r2SCAN meta-GGA predicts that a neutral Co-on-Ni antisite defect (Co_Ni) in NiCoSi4 (space group R-3m) (supercell size: 48 atoms) has a density of states within about 0.4 eV of the Fermi level of 0.196 states/eV per atom. rVV10 gives Ge2InSbTe5 (space group P3m1) a density of states within about 0.4 eV of the Fermi level of 0.348 states/eV per atom. AM05 gives a neutral Ge-on-C antisite defect (Ge_C) in Ge3C (space group R3m) (supercell size: 28 atoms) a density of states within about 0.4 eV of the Fermi level of 0.130 states/eV per atom. DFT (PBEsol) predicts that MnSb(11-20) surface (space group P63/mmc) (film thickness 8.0 Å) has a density of states within about 0.4 eV of the Fermi level of 0.779 states/eV per atom, a spin polarisation near the Fermi level of -22.56 % and a largest spin moment on one atom of 3.399 μB. PBEsol+D3(BJ) predicts that SnCu3 (space group P63/mmc) has a density of states within about 0.4 eV of the Fermi level of 0.267 states/eV per atom. DFT (PBE) gives a neutral K vacancy (V_K) in ThCr2Si2-type Ni2KSe2 (space group I4/mmm) (supercell size: 25 atoms) a density of states within about 0.4 eV of the Fermi level of 1.153 states/eV per atom. r²SCAN+SOC predicts that a neutral Mo vacancy (V_Mo) in MoTa (space group Cmmm) (supercell size: 32 atoms) has a density of states within about 0.4 eV of the Fermi level of 0.751 states/eV per atom. DFT-LDA predicts that a neutral Pt vacancy (V_Pt) in Al3Pt2 (space group P-3m1) (supercell size: 45 atoms) has a density of states within about 0.4 eV of the Fermi level of 0.211 states/eV per atom. DFT (PBE) predicts that NiRhMo6 (space group Pm-3) has a density of states within about 0.4 eV of the Fermi level of 1.163 states/eV per atom. r2SCAN meta-GGA predicts that BiSrBaSb5 (space group P4/mmm) (remark: doubtful) has a density of states within about 0.4 eV of the Fermi level of 0.566 states/eV per atom. DFT (PBEsol) gives a freestanding sheet of ordered W0.5Mo0.5Te2 a density of states within about 0.4 eV of the Fermi level of 0.248 states/eV per atom. r2SCAN meta-GGA gives Ge substituting for Bi (site 2 of 2) in Ga4Bi3Sb (space group I4mm) (1 in 12) (remark: doubtful) a density of states within about 0.4 eV of the Fermi level of 0.314 states/eV per atom. optB88-vdW predicts that MoNb (space group Cmmm) (at a (100) biaxial strain of -1.5%) has a density of states within about 0.4 eV of the Fermi level of 0.644 states/eV per atom. r2SCAN meta-GGA gives L12 Ni3Fe (space group Pm-3m) a density of states within about 0.4 eV of the Fermi level of 0.608 states/eV per atom, a spin polarisation near the Fermi level of -57.77 % and a largest spin moment on one atom of 3.192 μB. Experiment gives Ni3Fe (Pm-3m) an ordered moment of 2.97 μB (for Fe, neutron diffraction). DFT (PBEsol) predicts that Bi substituting for Ge in Cu2GeSe3 (space group Cm) (1 in 5) has a density of states within about 0.4 eV of the Fermi level of 0.229 states/eV per atom. DFT-LDA predicts that Nb-site Ta (Ta_Nb) in MoNbSe4 (space group P-3m1) (Ta doping level: 25%) has a density of states within about 0.4 eV of the Fermi level of 0.379 states/eV per atom.